Computed values

HKRb$_{2}$Te [P4/mmm], Bi-for-Te substitution, 1 in every 8 substituted by HSE06 hybrid DFT → calculated widest DOS gap near the Fermi level E$_{F}$ 1.541 eV, calculated energy gap between occupied and unoccupied states 0.983 eV, net spin magnetic moment per cell 1 μB
AuCo$_{2}$Zr$_{3}$ [P4/mmm] by MACE-MPA-0 (machine-learned potential) → volume per atom 17.6 Å³/atom
(010)-oriented CGa$_{2}$Mn$_{2}$Sc$_{2}$ surface [C2/m], 6.6 Å thin film by MACE-MPA-0 (machine-learned potential) → surface formation energy 1.67 J/m2
Mo, (001) surface slab, t ≈ 8 Å, outermost Mo atoms replaced with W by DFT (PBEsol) → electron work function 4.37 eV
6H-Ba$_{3}$O$_{9}$SrTa$_{2}$, neutral Ta monovacancy, supercell of 30 atoms by HSE06 hybrid DFT (remark: doubtful: the cell, or its vacuum, may be too small for this result) → calculated widest DOS gap near the Fermi level E$_{F}$ 2.581 eV, calculated energy gap between occupied and unoccupied states 1.074 eV, net spin magnetic moment per cell 1 μB, maximum local spin moment 0.295 μB
(100)-oriented CsHO surface [Pnma], 8.8 Å thin film by WC (remark: doubtful) → calculated bandgap energy 3.29 eV
Rh$_{3}$Y$_{7}$ [P6$_{3}$mc], Zr-for-Y substitution (site 1 of 3), 1 in every 28 substituted by MS-PBEl (remark: doubtful: it includes the strain energy of another functional's geometry) → energy of substitution 0.28 eV
ScHfIr2 [I4/mmm] by PET-OMAD-S (machine-learned potential) (remark: without LO-TO splitting) → highest-frequency Γ mode without LO–TO splitting 264 cm-1
(001)-oriented NV$_{3}$Zn$_{2}$ surface [P4$_{1}$32], 8.1 Å thin film by r2SCAN+rVV10 → surface formation energy 3.19 J/m2
V2CdBr6 [C2/m] by r2SCAN+D3(BJ)-ATM (remark: not the ground state; doubtful) → directionally averaged hole effective mass (harmonic mean) 5.265 m_e
IrCu3 [R-3m], (11-20) surface, 6.5 Å film by DFT (PBEsol) → density of states N(E) averaged over approximately E$_{F}$ ± 0.2 eV 0.804 states/eV per atom
MnFe3Co2Ni4 [Pmm2] by DFT (PBEsol) (remark: doubtful) → density of states N(E) averaged over approximately E$_{F}$ ± 0.4 eV 1.097 states/eV per atom, spin polarization near E$_{F}$ -32.48 %, Hill shear modulus 114.4 GPa, aggregate Young's modulus Y (VRH) 290.0 GPa, maximum local spin moment 2.615 μB, alloy formation enthalpy from the Pmmm parent compounds MnFe$_{5}$Ni$_{4}$ and MnCo$_{5}$Ni$_{4}$ -0.976 meV per atom
ordered CdSe$_{0.125}$Te$_{0.875}$ [Pmm2] by Stillinger-Weber (force field) → θ$_{D}$ from elastic constants 195.4 K
Mg$_{3}$Ni$_{5}$O$_{8}$ [R$\bar{3}$m], Cu-for-Ni substitution (site 1 of 3), 1 in every 10 substituted by r2SCAN+rVV10 (remark: not the ground state) → calculated widest DOS gap near the Fermi level E$_{F}$ 0.730 eV, calculated energy gap between occupied and unoccupied states 0.000 eV
Na2CdSnTe4 [I-4], Pb substituting for Sn, 1 in 4 by HSE06 hybrid DFT → calculated widest DOS gap near the Fermi level E$_{F}$ 1.420 eV, calculated energy gap between occupied and unoccupied states 1.420 eV
D022 TaPd3 [I4/mmm] by HISS → density of states N(E) averaged over approximately E$_{F}$ ± 0.4 eV 0.257 states/eV per atom
Cu$_{2}$GeO$_{4}$ [C2/c] by rev-vdW-DF2 → maximum local spin moment 0.545 μB; vs experiment: Cu2GeO4 (I41/amd): ordered moment 0.89 μB (for Cu, 2 K, neutron powder diffraction)
CdPbS$_{2}$Se$_{2}$Sn$_{2}$ [C2/m] by DFT-LDA (remark: doubtful: it includes the strain energy of another functional's geometry) → ΔH$_{f}$ -0.49 eV atom⁻¹
GaSb, (100) surface slab, t ≈ 14 Å, outermost Sb atoms replaced with P by DFT (PBEsol) (remark: doubtful) → electron work function 4.49 eV
SrAg2GeS4 [I222] by PET-MAD-S 1.6 (machine-learned potential) → Hill shear modulus 17.70 GPa, aggregate Young's modulus Y (VRH) 46.82 GPa, ν$_{VRH}$ 0.323, polycrystalline longitudinal sound velocity 3.821 km s⁻¹, shear sound speed (polycrystalline) 1.955 km s⁻¹, θ$_{D}$ from elastic constants 230.6 K
CoPtNiSi3 [R3m, No. 160], (11-20) slab, 3.7 Å thick film by optB88-vdW (remark: doubtful: the cells may differ in a second way, such as a distortion that only some of them made, so their differences needn't come from the stated change) → density of states N(E) averaged over approximately E$_{F}$ ± 0.2 eV 0.696 states/eV per atom
SiSnTe$_{3}$ [P$\bar{3}$1m] by rev-vdW-DF2 → volume per atom 31.2 Å³/atom
ScCuIn [P63/mmc] by DFT (PBEsol) → ΔH$_{f}$ -0.36 eV atom⁻¹
(311)-oriented Ag surface [Fm$\bar{3}$m], 4.9 Å thin film by DFT (PBEsol) → surface formation energy 1.17 J/m2; vs experiment: Ag (Fm-3m): mean surface energy 1.14 J/m² (crystal-vapour)